Computed values

Ir1 O3 Sr1 (Cmcm, no. 63) by LDA → density of states within about 0.4 eV of the Fermi level 0.516 states/eV per atom, largest spin moment on one atom 0.000 μB
Mg2Ag3Hg (P-3m1) by LDA → density of states within about 0.4 eV of the Fermi level 0.263 states/eV per atom
Al1 Au1 Zn1 (P4/mmm, no. 123), (4,4) superlattice by optPBE-vdW → density of states within about 0.4 eV of the Fermi level 0.335 states/eV per atom
TiS (P63/mmc) by HSE06 → density of states within about 0.4 eV of the Fermi level 0.357 states/eV per atom
Hf1 Se2 Ta1 Te2 (Cm, no. 8) by r2SCAN → density of states within about 0.4 eV of the Fermi level 0.431 states/eV per atom
MoWCr2Ni2 (Imm2), 1 + 1 superlattice by PBEsol → density of states within about 0.4 eV of the Fermi level 1.127 states/eV per atom
Cr1 Mo1 P2 (P-3m1, no. 164), (3,3) superlattice by PBEsol → density of states within about 0.4 eV of the Fermi level 0.546 states/eV per atom
Ca2 Ge1 La1 N1 (P4/mmm, no. 123) by BLYP → density of states within about 0.4 eV of the Fermi level 0.089 states/eV per atom
Pt1 Rh1 V10 (Pmmm, no. 47), (1,1) superlattice by LDA (VWN) → density of states within about 0.4 eV of the Fermi level 0.882 states/eV per atom
Hf2InN (R-3m) by PBEsol → density of states within about 0.4 eV of the Fermi level 0.364 states/eV per atom
Cu1 Ni1 (P-3m1, no. 164), (4,4) superlattice by SOGGA → density of states within about 0.4 eV of the Fermi level 1.008 states/eV per atom, spin polarisation near the Fermi level -50.04 %, largest spin moment on one atom 0.647 μB
Ag3 Cu3 Ti2 (Pmm2, no. 25), (1,1) superlattice by LDA → density of states within about 0.4 eV of the Fermi level 0.669 states/eV per atom
Nb1 S1 Se1 (R3m, no. 160), (1,1) superlattice by r²SCAN+rVV10 → density of states within about 0.4 eV of the Fermi level 0.699 states/eV per atom
cobalt monosilicide (CoSi) (C2/m, no. 12) by PBEsol → density of states within about 0.4 eV of the Fermi level 0.560 states/eV per atom
AlB2-type tantalum diboride (P6/mmm, no. 191) by BEEF-vdW → density of states within about 0.4 eV of the Fermi level 0.345 states/eV per atom, shear modulus (Hill average) 202.3 GPa, Young's modulus (Hill average) 497.4 GPa, elastic constant C11 603.6 GPa, elastic constant C12 147.3 GPa, elastic constant C13 202.6 GPa [measured: shear modulus = 228 GPa (powder), Young's modulus = 550 GPa]
La2MgPb (Fm-3m) by revTPSS (remark: doubtful: the average over energy may be far from the value at the Fermi level itself, and can even change the other way) → density of states within about 0.4 eV of the Fermi level 0.901 states/eV per atom